Simulation summary

When SrHg (Pm-3m) is calculated with r2SCAN, the volume is 31.2 Å³ per atom. As measured, it has a volume of 30.16 Å³/atom (diffraction).
We ran r²SCAN+D4 on La2O2(SO4) (C2/c) and found that its net moment is 0.00 μB per atom.
We ran r2SCAN on AcBiTe (I4/mmm) and found that its density is 8.73 g/cm³, its energy above competing phases is -75 meV/atom, its cohesive energy is 4.13 eV/atom and its states at Fermi level is 0.10 per eV per atom.
When BaLa2SiN4 (I-42d) is calculated with r²SCAN, of the electrons alone, at long wavelengths, the refractive index is 2.737 and the birefringence is 0.056.
We ran PBE on Ni2PdSi (I4/mcm) and found that its energy of formation is -0.43 eV per atom.
When Ti3Fe4Ru2Si3 (I4/mmm) is calculated with r2SCAN, the energy of formation is -0.65 eV per atom.
We ran r2SCAN on Ba3TbHg3Tl (P4mm) and found that its volume is 33.3 Å³ per atom.
We ran r2SCAN on La2S (R-3m) and found that its volume is 32.9 Å³ per atom.
When CsHf2Se3F3 (P-3) is calculated with r²SCAN, of the electrons alone, at long wavelengths, the birefringence is 0.924 and the refractive index is 2.372.
We ran isotropic Eliashberg theory in PBEsol on SiP (Fm-3m) and found that its superconducting temperature by isotropic Eliashberg theory is 4.1 K.
When Li3Cu4CoO8 (C2/m) is calculated with r2SCAN, the net moment is 0.10 μB per atom.
We ran G0W0 with spin-orbit coupling on zinc-blende MgTe and found that its calculated band gap is 3.93 eV. As measured, it has a band gap of 3.6 eV.